Simulation summary

crystal & symmetry & functional & calculated band gap E$_{g}$ [eV] & experimental value \\
\hline
RbGeCl$_{3}$ & P2$_{1}$/m, monoclinic & PBE & 3.60 & optical gap = 3.9 eV (powder, UV-visible absorption edge) \\